DFT results

According to Stillinger-Weber (force field), Zn3STe2 (space group I-4m2) has an elastic constant C44 of 32.10 GPa, a Poisson's ratio (Hill average) of 0.331, a longitudinal speed of sound in a polycrystal of 4.691 km/s, a transverse speed of sound in a polycrystal of 2.359 km/s and an elastic Debye temperature of 267.6 K.

At the r²SCAN+D3(BJ) level, NaTiWO4 (space group P3m1) shows a density of states within about 0.2 eV of the Fermi level of 0.328 states/eV per atom, a spin polarisation near the Fermi level of 44.13 % and a largest spin moment on one atom of 0.410 μB.

According to PET-OMAD-S (machine-learned potential), an In-for-Al substitution (4-fold site) in Al2NP (space group R3m) (substituted fraction x = 1/14) (remark: doubtful: it includes the strain energy of another functional's geometry) has a substitution energy of 2.04 eV.

According to HSE06@PBE, a (0001)-oriented K3P surface (space group P6_3/mmc) (thickness t = 15.2 Å) has an electron affinity of 1.75 eV.

According to PBEsol, a (110)-oriented MoB surface (space group I4_1/amd) (thickness t = 5.5 Å) has a density of states within about 0.4 eV of the Fermi level of 0.550 states/eV per atom.

At the PW91 level, a neutral Mg self-interstitial in Mg2SSe (space group R-3m) (calculated in a cell of 28 atoms) shows a calculated widest gap near the Fermi level of 1.808 eV.

At the r2SCAN level, a Nb-for-Ta substitution in TaW2MoN4 (space group P-3m1) (substituted fraction x = 1/4) shows a density of states within about 0.4 eV of the Fermi level of 0.414 states/eV per atom.

According to r²SCAN+D3(BJ), a sheet of PbSnI6 (space group R3) (1 layer) has a formation energy of -0.70 eV/atom.

At the optB88-vdW level, a sheet of AgNO2 (space group Imm2) (2 layers) shows an electron affinity of 5.58 eV.

At the PBE level, a (100)-oriented PtCuAl4 surface (space group I422) (thickness t = 9.2 Å) shows a mean distance to the nearest neighbour of 2.517 Å, a distance between the film's outermost nuclei of 7.636 Å and a shortest distance between two atoms of 2.479 Å.

At the MACE-MPA-0 (machine-learned potential) level, Mg2SiO4 (space group Fd-3m) shows a formation energy of -2.89 eV/atom. Measurements on it find a formation enthalpy of -2130 kJ/mol, or -3.15 eV/atom (298.15 K).

According to PBE+D3(BJ), Sn2GeSe6 (space group C2/m) has a mean spacing of the layers of 6.010 Å.

According to PBE, a (110)-oriented Pb5S2Se3 surface (space group C2/m) (thickness t = 8.2 Å) has a surface energy of 0.31 J/m2.

At the SCAN level, In substituting for Si (next to 2 Ge and 2 Si) in SiGe (space group I-4m2) (1 in 15) (remark: doubtful: it includes the strain energy of another functional's geometry) shows a substitution energy of 0.94 eV.

According to LDA, an As-for-Se substitution (site 1 of 3) in TiSnSSe3 (space group Pm) (x_As = 16.7%) has a density of states within about 0.4 eV of the Fermi level of 0.298 states/eV per atom.

At the r2SCAN level, a Sn-for-Sb substitution in InAlPSb (space group R3m) (substituted fraction x = 1/7) shows a lattice constant a of 4.256 Å, a lattice constant c of 21.02 Å, a mean distance from the doped site to its 4 nearest neighbours of 2.661 Å and a change in volume per atom of 0.036 %.

According to HSE06, zinc-blende AlP (space group F-43m) has a calculated band gap of 2.35 eV. In experiments on AlP (F-43m), the band gap is 2.5 eV.

According to r²SCAN+D3(BJ), a (010)-oriented Ta2NbWMo2 surface (space group Cmm2) (thickness t = 9.2 Å) (remark: doubtful) has a density of states within about 0.2 eV of the Fermi level of 0.783 states/eV per atom.

At the HSEsol level, a 2D slab of BiSbTe3 (space group R3m) (3L) shows a calculated smallest direct gap of 0.657 eV.

According to PBE+D3(BJ), Sn2S3Se (space group Pm) has a volume of 23.4 Å³/atom.

At the vdW-DF-cx level, a (110)-oriented CoCuAl2 surface (space group P4/mmm) (thickness t = 8.2 Å) shows a density of states within about 0.2 eV of the Fermi level of 0.524 states/eV per atom, a spin polarisation near the Fermi level of -8.39 % and a largest spin moment on one atom of 0.428 μB.

At the r²SCAN+D3(BJ) level, an As-for-S substitution in BaAg2S2 (space group C2/m) (doped with 25% arsenic and biaxially strained by -3% in the (10-10) plane) shows a calculated widest gap near the Fermi level of 0.225 eV and a calculated gap between filled and empty levels of 0.000 eV.

According to PBEsol, neutral antisite Ni on the Li sublattice (next to 4 In and 4 Li) in Li2NiIn (space group F-43m) (calculated in a cell of 32 atoms) has a density of states within about 0.4 eV of the Fermi level of 0.444 states/eV per atom.

At the PBE level, Ge2SnSiO8 (space group Pm) (remark: doubtful: it includes the strain energy of another functional's geometry) shows a formation energy of -1.65 eV/atom.